Simulation summary

- monoclinic Pb5 S2 Sn1 Te4 [Pm], -3.6% biaxial strain in the (100) plane: r2SCAN (remark: without LO-TO splitting) highest phonon wavenumber at q = 0 (without LO–TO splitting) 191 cm^-1
- orthorhombic Al1 As3 B1 In1 [Pmn21]: r2SCAN (remark: without LO-TO splitting) highest phonon wavenumber at q = 0 (without LO–TO splitting) 590 cm^-1
- tetragonal Mg1 Se3 Zn2 [I-4m2]: PET-OMat-S (machine-learned potential) (remark: without LO-TO splitting) highest phonon wavenumber at q = 0 (without LO–TO splitting) 311 cm^-1
- trigonal Pt1 S1 Se3 Zr1 [P3m1]: rVV10 (remark: without LO-TO splitting) highest phonon wavenumber at q = 0 (without LO–TO splitting) 293 cm^-1
- hexagonal Ni3 W1 [P63/mmc]: HISS (remark: without LO-TO splitting) highest phonon wavenumber at q = 0 (without LO–TO splitting) 293 cm^-1
- orthorhombic Al1 Au3 Zn2 [Cmmm]: PBEsol (remark: without LO-TO splitting) highest phonon wavenumber at q = 0 (without LO–TO splitting) 256 cm^-1
- tetragonal Be1 Hg3 S4 [I-42m]: r2SCAN (remark: without LO-TO splitting) highest phonon wavenumber at q = 0 (without LO–TO splitting) 490 cm^-1
- rhombohedral Ni1 Pt1 Si4 [R-3m]: HSE06 (remark: without LO-TO splitting) highest phonon wavenumber at q = 0 (without LO–TO splitting) 390 cm^-1
- rhombohedral Al3 Cu1 Ti2 [R-3m], +0.75% biaxial strain in the (11-20) plane: PBEsol (remark: without LO-TO splitting) highest phonon wavenumber at q = 0 (without LO–TO splitting) 536 cm^-1
- monoclinic Ge1 Mg1 O3 [P21/m]: rVV10 (remark: without LO-TO splitting) highest phonon wavenumber at q = 0 (without LO–TO splitting) 817 cm^-1; vs expt.: Ge1 Mg1 O3 (R-3): highest zone-centre phonon = 722 cm⁻¹ (powder, Raman and infrared spectroscopy)
- Cs2AlCl5 [P4/mmm]: r2SCAN (remark: without LO-TO splitting) highest phonon wavenumber at q = 0 (without LO–TO splitting) 379 cm^-1
- cubic In1 La1 Sc1 Zn1 [F-43m]: MACE-MPA-0 (machine-learned potential) (remark: without LO-TO splitting) highest phonon wavenumber at q = 0 (without LO–TO splitting) 150 cm^-1
- tetragonal Be1 Ge1 Hg1 S4 [I-4], on the lattice of BeHgGeSe4: SevenNet-0 (machine-learned potential) (remark: without LO-TO splitting) highest phonon wavenumber at q = 0 (without LO–TO splitting) 455 cm^-1
- rhombohedral La1 S2 Sc1 [R-3m]: SevenNet-l3i5 (machine-learned potential) (remark: without LO-TO splitting) highest phonon wavenumber at q = 0 (without LO–TO splitting) 307 cm^-1
- trigonal Cd2 Pd1 [P-3m1]: PBEsol (remark: without LO-TO splitting) highest phonon wavenumber at q = 0 (without LO–TO splitting) 177 cm^-1
- cubic Cu4 Rh1 Sc1 [F-43m]: PBEsol (remark: without LO-TO splitting) highest phonon wavenumber at q = 0 (without LO–TO splitting) 361 cm^-1
- stannite Cu2ZnSiTe4 [I-42m], -2.4% biaxial strain in the (100) plane: PET-OMat-S+D3(BJ) (machine-learned potential) (remark: without LO-TO splitting) highest phonon wavenumber at q = 0 (without LO–TO splitting) 360 cm^-1
- Ge5C [P21], +3% uniaxial strain along [010]: r2SCAN (remark: without LO-TO splitting) highest phonon wavenumber at q = 0 (without LO–TO splitting) 551 cm^-1
- tetragonal Cr1 Ni4 [I4/m]: HSE06 (remark: without LO-TO splitting) highest phonon wavenumber at q = 0 (without LO–TO splitting) 292 cm^-1
- tetragonal Au2 Rh1 Zr1 [P4/mmm]: PET-OMat-S (machine-learned potential) (remark: without LO-TO splitting) highest phonon wavenumber at q = 0 (without LO–TO splitting) 175 cm^-1
- Hg4SnS4Te [R3m]: r2SCAN (remark: without LO-TO splitting) highest phonon wavenumber at q = 0 (without LO–TO splitting) 215 cm^-1
- rhombohedral Cl6 Pb2 Sn1 [R-3m], on the lattice of Pb2SnBr6: rVV10 (remark: doubtful: a control may not isolate what it is meant to, or may not be quite as described; without LO-TO splitting) highest phonon wavenumber at q = 0 (without LO–TO splitting) 186 cm^-1
- tetragonal As2 In5 Sb3 [I-4m2]: PET-OMAD-S (machine-learned potential) (remark: without LO-TO splitting) highest phonon wavenumber at q = 0 (without LO–TO splitting) 201 cm^-1
- B2 TiRu, +6.75% shear strain between [001] and [110]: HSE06 (remark: without LO-TO splitting) highest phonon wavenumber at q = 0 (without LO–TO splitting) 253 cm^-1
- L12 FePd3: r2SCAN (remark: without LO-TO splitting) highest phonon wavenumber at q = 0 (without LO–TO splitting) 218 cm^-1
- tetragonal In1 Ti1 [P4/mmm]: GAM (remark: without LO-TO splitting) highest phonon wavenumber at q = 0 (without LO–TO splitting) 249 cm^-1
- tetragonal Ga3 La1 Ni1 [I4mm]: SOGGA (remark: without LO-TO splitting) highest phonon wavenumber at q = 0 (without LO–TO splitting) 256 cm^-1
- hexagonal N2 Te1 Zr2 [P63/mmc], +2% biaxial strain in the (0001) plane: r2SCAN (remark: without LO-TO splitting) highest phonon wavenumber at q = 0 (without LO–TO splitting) 632 cm^-1
- O1 Zn1, +1% uniaxial strain along [11-20]: r2SCAN (remark: without LO-TO splitting) highest phonon wavenumber at q = 0 (without LO–TO splitting) 541 cm^-1; vs expt.: unstrained O1 Zn1 (P63mc): highest zone-centre phonon = 551.7 cm⁻¹ (single crystal, 10 K, inelastic neutron scattering)
- Cu3Au-type Pt3Mg: PET-MAD-S 1.6 (machine-learned potential) (remark: without LO-TO splitting) highest phonon wavenumber at q = 0 (without LO–TO splitting) 279 cm^-1
- trigonal Ca1 In1 La1 Zn3 [P3m1], on the lattice of BaLaZn3In: MACE-MPA-0 (machine-learned potential) (remark: without LO-TO splitting) highest phonon wavenumber at q = 0 (without LO–TO splitting) 141 cm^-1
- orthorhombic NiSi [Pnma], -1% uniaxial strain along [100]: HSE06 (remark: without LO-TO splitting) highest phonon wavenumber at q = 0 (without LO–TO splitting) 417 cm^-1; vs expt.: NiSi (Pnma): highest zone-centre phonon = 398 cm⁻¹ (film, Raman scattering at room temperature)